Computed values

We ran r²SCAN+U+rVV10 on Co$_{4}$(HPO$_{2}$Cl)(H$_{2}$PO$_{2}$)$_{3}$Cl$_{4}$·4H$_{2}$O (space group P1, no. 1) and found that its maximum local magnetic moment is 2.62 μ_B, its μ_0M_s is 0.00 T and its FM stabilisation energy against the most favourable competing order is -3 meV per magnetic atom.
We ran r2SCAN on wurtz-kesterite Ag$_{2}$ZnSiS$_{4}$ and found that its formation enthalpy is -0.61 eV per atom.
We ran the study of doping limits (r²SCAN+rVV10, against HSE06's band edges) on Ga$_{4}$Sb$_{3}$Se$_{4}$ (space group P312, no. 149) and found that its E$_{F}$ − E$_{V}$ at the p-type doping limit is -1.34 eV and its n-type pinning energy below the CBM is 0.08 eV.
We ran r²SCAN+rVV10 on BaWS4 (space group I41/a) and found that its crystal density is 4.42 g cm⁻³, its ΔE vs. competing phases is 102 meV per atom and its cohesive energy per atom is 5.03 eV per atom.
We ran r2SCAN on the (0001) surface of Ca2Hf7O16 (space group P-31m) and found that its γ$_{surf}$ is 0.91 J m⁻².
We ran r2SCAN on KCu5Si3 (space group Cmcm) and found that its crystal density is 5.22 g cm⁻³, its ΔE vs. competing phases is 76 meV per atom, its cohesive energy per atom is 3.84 eV per atom and its DOS at the Fermi level is 0.30 per eV per atom.
We ran r2SCAN on Ru$_{5}$ZnAl$_{7}$ (space group P4/nmm, no. 129) and found that its shear modulus of elasticity is 111 GPa and its Young modulus is 277 GPa.
When a neutral Te vacancy in Sr11Sb4Te5 (space group Cc) is calculated with r²SCAN+rVV10, the total magnetic moment difference (cell with one vacancy minus perfect cell) is 0.00 μ_B.
In experiments on ZrP (Fm-3m), the volume is 18.30 Å³/atom (diffraction). When ZrP (space group Fm-3m, no. 225) is calculated with r2SCAN, the cell volume per atom is 18.5 Å3/atom.
We ran r2SCAN on CsNi20N4 (space group Cmmm) and found that its K$_{0}$ is 67 GPa.
When the (010) surface of ZnSiP2 (space group Pna21) is calculated with r2SCAN, the γ$_{surf}$ is 0.93 J m⁻².
We ran r²SCAN+U on iron microcline (KFeSi$_{3}$O$_{8}$) and found that its magnetization M is 0.00 μB per atom.